Simulation summary

| Compound | Symmetry | Functional | Volume [Å³ per atom] | observed |
|---|---|---|---|---|
| tetragonal Hf1 O8 Ti1 Zr2 | P-42m | PBEsol | 10.7 | - |
| B1 InN | - | PBEsol | 12.6 | InN (P63mc): volume 15.39 Å³/atom (diffraction) |